Within GLLB-SC, spinel CdY2Se4 (No. 227) (+1.5% shear strain between [110] and [001]) is found to have a harmonic average of the effective mass of holes over crystal directions of 0.471 mₑ.

cubic Mg2Sn (at 2 GPa) was studied in MACE-MPA-0 (machine-learned potential), where its volume equals 24.9 Å³ per atom. As measured, Mg2Sn (Fm-3m) at ambient pressure has a volume of 25.73 Å³/atom (diffraction).